Calculated properties

| compound | space group | case | method | remark | result | experiment |
|---|---|---|---|---|---|---|
| AlBaHSi | P3m1 | - | HSE06 | - | lattice constant a 4.306 Å; c 5.215 Å; density 3.835 g/cm3; average nearest-neighbour interatomic distance 2.140 Å; avg. distance from Ba to its 3 NNs 2.575 Å | a = 4.309 Å (powder) |
| Ge2Si8TaW4 | I4/mmm | As dopant on a Ge site, 12.5% As doping | r2SCAN | - | lattice constant a 3.242 Å; c 39.75 Å; average of the 10 shortest interatomic distances from the doping site 2.708 Å; ΔV/V (per-atom volumes) 0.045 % | - |
| Pt2In3 | P-3m1 | Cd substituting for In (11-fold site), 1 in 18 | r2SCAN | - | lattice constant a 4.556 Å; c 5.589 Å; average of the 11 shortest interatomic distances from the doping site 3.021 Å; ΔV/V (per-atom volumes) -0.122 % | - |
| Ge3S2Se4 | - | two-dimensional structure | PBEsol | doubtful: the k-mesh, or the interpolation on it, may be too coarse | lattice constant a 3.444 Å; unit-cell parameter b 9.386 Å; average nearest-neighbour interatomic distance 2.465 Å; vertical height h between the lowest and highest atoms 3.116 Å; avg. distance from Ge to its 6 NNs 2.505 Å | - |
| CdGeP2 chalcopyrite | - | As dopant on a P site, 1-in-16 replacement | r2SCAN | - | lattice constant a 5.779 Å; c 10.85 Å; average of the 4 shortest interatomic distances from the doping site 2.524 Å; ΔV/V (per-atom volumes) 0.749 % | - |
| potassium sodium chromium oxide (KNa2CrO4) | I-42m | - | r2SCAN | - | lattice constant a 5.737 Å; c 7.155 Å | - |
| ordered HfPtS1.5Se2.5 | - | Te dopant on a S site (site 1 of 3) in a sheet, 1-in-9 replacement | r2SCAN | - | lattice constant a 7.394 Å; unit-cell parameter b 12.30 Å; vertical height h between the lowest and highest atoms 3.225 Å; average of the 3 shortest interatomic distances from the doping site 2.766 Å; relative variation of the area per atom 1.057 % | - |
| La2CuSi2 | C2/m | Sb substituting for Si (3-fold site), 1 in 12 | r2SCAN | - | lattice constant a 11.28 Å; unit-cell parameter b 4.302 Å; c 10.91 Å; average of the 3 shortest interatomic distances from the doping site 2.598 Å; ΔV/V (per-atom volumes) 1.658 % | - |
| yttrium copper telluride (YCuTe2) | P2/m | As dopant on a Te site (next to 2 Cu), 1-in-16 replacement | r2SCAN | - | lattice constant a 6.874 Å; unit-cell parameter b 4.305 Å; c 7.476 Å; average of the 2 shortest interatomic distances from the doping site 2.365 Å; ΔV/V (per-atom volumes) -1.398 % | - |
| GaIn5P4Sb2 | C222 | - | r2SCAN | - | lattice constant a 6.043 Å; unit-cell parameter b 18.13 Å; c 6.043 Å | - |
| MgS | F-43m | - | r2SCAN | - | lattice constant a 5.662 Å | a = 5.62 Å (zincblende) |
| lead tin mercury telluride (PbSn2HgTe4) | Pmmm | - | r2SCAN | - | lattice constant a 4.480 Å; unit-cell parameter b 6.379 Å; c 8.914 Å | - |
| weberite-type Ag2O7Te2 | - | vanadium dopant on a Te site (site 2 of 2), 1-in-8 replacement | r2SCAN | - | lattice constant a 7.221 Å; unit-cell parameter b 10.12 Å; c 7.549 Å; average of the 6 shortest interatomic distances from the doping site 1.876 Å; ΔV/V (per-atom volumes) -2.461 % | - |
| intermetallic CoPt2Ni | Cm | Cu dopant on a Ni site (site 3 of 3), 1-in-12 replacement | r2SCAN | - | lattice constant a 5.399 Å; unit-cell parameter b 5.401 Å; c 11.26 Å; average of the 12 shortest interatomic distances from the doping site 2.668 Å; ΔV/V (per-atom volumes) 0.124 % | - |
| HfIrSn | Pnma | - | r2SCAN | - | lattice constant a 6.901 Å; unit-cell parameter b 4.251 Å; c 7.901 Å; density 14.02 g/cm3; average nearest-neighbour interatomic distance 2.717 Å; avg. distance from Hf to its 8 NNs 2.928 Å | - |
| MgAl2Se4 | R-3m | - | HSE06+D3 | - | lattice constant a 3.868 Å; c 39.08 Å; density 3.878 g/cm3; average nearest-neighbour interatomic distance 2.387 Å; average interlayer spacing 13.03 Å | - |
| ordered GaAs0.5Sb0.5 | P1 | - | r2SCAN | - | lattice constant a 4.179 Å; unit-cell parameter b 7.218 Å; c 14.45 Å | - |
| ordered TiS1.5Te0.5 | Pm | - | r2SCAN+D3(BJ) | - | lattice constant a 6.154 Å; unit-cell parameter b 3.443 Å; c 6.062 Å; density 4.131 g/cm3; average nearest-neighbour interatomic distance 2.465 Å; avg. distance from Te to its 3 NNs 2.785 Å | - |
| Ba2ZnBi2 | C2/c | Sn substituting for Bi, 1 in 12 | r2SCAN | - | lattice constant a 10.22 Å; unit-cell parameter b 14.48 Å; c 7.140 Å; average of the 2 shortest interatomic distances from the doping site 2.736 Å; ΔV/V (per-atom volumes) -0.299 % | - |
| MnAuSb | F-43m | - | PBEsol | - | lattice constant a 6.338 Å; density 9.748 g/cm3; average nearest-neighbour interatomic distance 2.744 Å; avg. distance from Au to its 8 NNs 2.744 Å | a = 6.374 Å (diffraction) |
| hexagonal GaInO3 | - | - | HSE06 | - | lattice constant a 3.317 Å; c 12.04 Å; density 6.729 g/cm3; average nearest-neighbour interatomic distance 1.987 Å; avg. distance from In to its 6 NNs 2.184 Å | a = 3.31, c = 12.039 Å (diffraction) |
| LaYSbO2 | I4mm | - | r2SCAN | - | lattice constant a 3.941 Å; c 13.71 Å | - |
| titanium rhodium carbide (Ti2RhC) | R-3m | - | r2SCAN | - | lattice constant a 2.991 Å; c 19.62 Å | - |
| KMo6S8 | R-3 | Cl substituting for S (3-fold site), 1 in 16 | r2SCAN | - | lattice constant a 9.372 Å; c 11.69 Å; average of the 3 shortest interatomic distances from the doping site 2.473 Å; ΔV/V (per-atom volumes) 0.506 % | - |
| Se2Si | P2_1/c | - | r2SCAN+D3(BJ) | - | lattice constant a 6.308 Å; unit-cell parameter b 16.98 Å; c 6.172 Å; β (conventional cell) 100.7 deg | - |
| hafnium tantalum silicide (HfTa2Si2) | P4/mbm | - | r2SCAN | - | lattice constant a 6.823 Å; c 3.483 Å | - |
| intermetallic MoFe2Al | Fm-3m | - | PBEsol | not the ground state | lattice constant a 5.781 Å; density 8.065 g/cm3; average nearest-neighbour interatomic distance 2.503 Å; min. internuclear distance 2.503 Å | - |
| Ca2Zn7In | P-4m2 | Ni substituting for Zn (site 3 of 5), 7.14% Ni | r2SCAN | - | lattice constant a 4.174 Å; c 10.97 Å; average of the 4 shortest interatomic distances from the doping site 2.491 Å; ΔV/V (per-atom volumes) -1.852 % | - |
| niobium aluminum antimonide (Nb2AlSb3) | P-4m2 | Bi dopant on a Sb site (8-fold site), 1-in-24 replacement | r2SCAN | - | lattice constant a 3.840 Å; c 8.373 Å; average of the 8 shortest interatomic distances from the doping site 2.826 Å; ΔV/V (per-atom volumes) 0.429 % | - |
| PuPt5 | Cm | Fe substituting for Pt (site 3 of 3), 1 in 30 | PBEsol | - | lattice constant a 9.023 Å; unit-cell parameter b 5.251 Å; c 5.229 Å; average of the 6 shortest interatomic distances from the doping site 2.542 Å; ΔV/V (per-atom volumes) -0.450 % | - |
| BrHN2Sr4 | R-3m | - | r2SCAN | - | lattice constant a 3.874 Å; c 40.89 Å | - |
| sodium samarium bromide (Na3SmBr6) | R-3 | I dopant on a Br site, 8.33% I doping | PBEsol | - | lattice constant a 7.401 Å; c 20.36 Å; average of the 4 shortest interatomic distances from the doping site 3.173 Å; ΔV/V (per-atom volumes) 1.712 % | - |